Calculated properties

When hexagonal barium gallium germanide BaGaGe (10-14) [P63/mmc] is calculated with r2SCAN (remark: on (10−14), with the saddle 0.58 eV below the gas), the dissociative adsorption barrier of gas-phase H2O (r2SCAN) is 0.00 eV.
We ran r2SCAN on orthorhombic lithium ruthenium boride LiRu2B2 [Cmmm] and found that its bulk modulus is 169 GPa.
We ran r2SCANh on tetragonal Ag8 Cd4 Ge1 S16 Si3 [I-4m2] and found that its theoretical energy gap including spin-orbit interaction is 1.92 eV, its density ρ is 4.59 g/cm3 and its decomposition energy (negative if stable) is 16 meV atom⁻¹.
When monoclinic magnesium mercury selenide Mg2HgSe3 [Cc] is calculated with r2SCAN+rVV10, the hydrogenic donor binding energy is 27.8 meV, the a_B* of a hydrogen-like donor is 26.1 Å and the ε_static (point-charge screening) is 10.0.
When a neutral C vacancy in monoclinic titanium tantalum carbide TiTa5C6 [C2/m] (under carbon-rich conditions) is calculated with r2SCAN, the ΔE_f is 0.7 eV.
When cubic barium indium niobate (Ba2InNbO6) [Fm-3m] (ion: H, by: interstitial, directions: 3) is calculated with a search for hops corrected in HSE06 (with a learned potential, which alone relaxed some or all structures), the energy barrier for interstitial hydrogen migration in three dimensions with the HSE06 hybrid functional is 0.42 eV.
When chalcopyrite BeGeAs2 (temperature: 300, carriers: electrons, doping: 19) is calculated with AMSET in r2SCAN with spin-orbit coupling, the μ_e (AMSET, 300 K) is 651 cm²/(V s), the n-type Seebeck coefficient S (10¹⁹ cm⁻³, 300 K, AMSET) is -258 μV/K and the maximum n-type power factor at 300 K (AMSET) is 29.1 μW/(cm K²).
We ran r2SCAN on tetragonal intermetallic MnGa2 [P4/mmm] and found that its magnetization M is 0.0 μ_B/atom.
We ran r2SCAN+rVV10 on monoclinic tin telluride Sn5Te6 (131) [C2/m] and found that its surface energy σ is 0.3 J/m2.
We ran r2SCAN on hexagonal gallium titanium nitride GaTi4N3 [P63/mmc] and found that its shear modulus of elasticity is 158 GPa and its Young modulus is 381 GPa.
We ran r2SCAN on orthorhombic zirconium iron silicide Zr3Fe4Si4 [Immm] and found that its density ρ is 6.24 g/cm3, its decomposition energy (negative if stable) is 18 meV atom⁻¹, its cohesive energy E_c is 5.57 eV/atom and its DOS(E_F) is 0.48 per eV per atom.
We ran the study of doping limits (r2SCAN+rVV10, against HSE06's band edges) on LiIn5S8 [P-42m] and found that its lowest Fermi level attainable by p-type doping, referenced to the VBM is 1.62 eV and its n-type Fermi-level pinning position below the conduction band edge is -0.039 eV.
When orthorhombic intermetallic CeRhAl [Pnma] is calculated with r2SCAN, the bulk modulus is 94 GPa.
When tetragonal intermetallic ThCu4Zn2 (211) [I4/mmm] is calculated with r2SCAN, the WF is 3.9 eV.
When LaMg2Ag4 [I4/mmm] is calculated with r2SCAN, the ΔE_f is -0.3 eV/atom.
When hexagonal aluminum monosulfide (AlS) [P63/mmc] (orbitals: Al S) is calculated with r2SCAN+D3, the theoretical band gap of the free-standing monolayer is 2.40 eV.
We ran r2SCAN on triclinic Ba4 O18 Sb3 Sr2 Y3 [P1] and found that its density ρ is 6.19 g/cm3, its decomposition energy (negative if stable) is 12 meV atom⁻¹ and its cohesive energy E_c is 5.70 eV/atom.
We ran r2SCAN on cubic magnesium platinum boride Mg8Pt4B [Fd-3m] and found that its magnetization M is 0.0 μ_B/atom.
We ran r2SCAN on SrPd3Zn2 [P6/mmm] and found that its ΔE_f is -0.7 eV/atom.
We ran r2SCAN+rVV10 on monoclinic lanthanum bismuth telluride LaBi3Te6 (10-2) [P21/m] (remark: perhaps lowered by a distortion) and found that its surface energy σ is 0.4 J/m2.
When trigonal thallium indium sulfide TlInS (10-10) [P31m] is calculated with r2SCAN+rVV10 (remark: on (10−10), C nearest to In, O to In and Tl), the energy of CO2 fragments coadsorbed on neighboring sites, in the trial's functional is 0.54 eV.
When the (110) surface of FeAl [P4/mmm] (slab: large) is calculated with r2SCAN, the DFT-r2SCAN adsorption energy of atomic oxygen is -1.145 eV.
Measurements on HfSiO4 (I41/amd) find a Young's modulus of 297 GPa (powder, nanoindentation). We ran r2SCAN+rVV10 on scheelite-type hafnium silicate [I41/a] and found that its shear modulus of elasticity is 126 GPa and its Young modulus is 326 GPa.
We ran r2SCAN on Zr2NiP2 [P63/mmc] and found that its cell volume per atom is 16 Å3/atom.
We ran r2SCAN on LaRh2Al2 [P4/nmm] and found that its density ρ is 7.02 g/cm3, its decomposition energy (negative if stable) is 43 meV atom⁻¹, its cohesive energy E_c is 5.34 eV/atom and its DOS(E_F) is 0.46 per eV per atom.
We ran r2SCAN on triclinic intermetallic Mg6Ni (21-1) [P-1] (without spin polarization) and found that its surface energy σ is 0.8 J/m2.
We ran r2SCAN on tetragonal intermetallic Nb4NiGa [P4/mcc] and found that its density ρ is 8.46 g/cm3, its decomposition energy (negative if stable) is 28 meV atom⁻¹, its cohesive energy E_c is 5.78 eV/atom and its DOS(E_F) is 0.76 per eV per atom.
When HfTi2As [Cmcm] is calculated with r2SCAN, the magnetization M is 0.0 μ_B/atom.
When the (110) surface of CsCl-type RuSi [Pm-3m] is calculated with RPA, on RPBE's structures, the ΔE_ads of CO at the RPA level is -1.19 eV.
We ran r2SCAN+rVV10 on tetragonal lithium titanium nitride LiTi4N4 [I4/m] and found that its bulk modulus is 191 GPa.
We ran PBEsol on triclinic Ca7 Mg1 O16 (01-1) [P1] and found that its surface energy σ is 0.6 J/m2.
When Mg5ZnO6 [C2/m] is calculated with r2SCAN, the density ρ is 4.18 g/cm3, the decomposition energy (negative if stable) is 15 meV atom⁻¹ and the cohesive energy E_c is 4.99 eV/atom.